{"compound": "CdCoNiPb", "space_group": "F-43m", "method": "r2SCAN", "theoretical energy gap [eV]": 0.00}
{"compound": "Cu2VS4", "space_group": "No. 111", "method": "r2SCAN", "theoretical energy gap [eV]": 0.00}
{"compound": "barium zirconate (BaZrO3)", "space_group": "No. 140", "system": "(001)-plane biaxial strain: -3%", "method": "rVV10", "theoretical energy gap [eV]": 3.30, "measured": "unstrained BaZrO3 (perovskite, Pm-3m): band gap 5.0 eV (powder, optical spectroscopy)"}
{"compound": "lithium tetrachlorozincate (Li2ZnCl4)", "space_group": "No. 111", "method": "HSE06", "theoretical energy gap [eV]": 6.15}
{"compound": "inverse spinel Mg2SnO4", "space_group": "Imma", "method": "r2SCAN", "theoretical energy gap [eV]": 3.46}
{"compound": "BeCdGe2P4", "space_group": "No. 82", "method": "HSE06", "theoretical energy gap [eV]": 1.75}
{"compound": "Ni2PbO4", "space_group": "No. 227", "method": "HSE12", "remark": "doubtful", "theoretical energy gap [eV]": 1.44}
{"compound": "HfZrS4", "space_group": "No. 15", "method": "HSE06", "theoretical energy gap [eV]": 1.74}
{"compound": "cadmium hafnate (CdHfO3)", "space_group": "No. 148", "method": "PBE0", "theoretical energy gap [eV]": 5.34}
{"compound": "CdMg7S5Se3", "space_group": "No. 156", "method": "HSE06", "theoretical energy gap [eV]": 3.34}
{"compound": "SrBaTi2N4", "space_group": "P4mm", "method": "PBEsol", "theoretical energy gap [eV]": 0.62}
{"compound": "AuInI4", "space_group": "No. 82", "method": "PBE0", "theoretical energy gap [eV]": 3.28}
{"compound": "Sr2CN2F2", "space_group": "No. 164", "system": "uniaxial strain ε = -0.5% along [1-100]", "method": "WC", "theoretical energy gap [eV]": 3.86}
{"compound": "silver bismuth sulfide (AgBiS2)", "space_group": "No. 115", "system": "fixed AgInS2 cell", "method": "HSE06", "theoretical energy gap [eV]": 0.81, "measured": "unstrained AgBiS2 (alloy, Fm-3m): band gap 0.98 eV (295 K, UV-Vis-NIR absorption)"}
{"compound": "Cu2Ga2STe3", "space_group": "No. 5", "system": "shear strain of +1.8% between the [100] and [010] directions", "method": "HSE06", "theoretical energy gap [eV]": 1.44}
{"compound": "NbRuBi", "space_group": "No. 216", "method": "PBEsol", "theoretical energy gap [eV]": 0.40}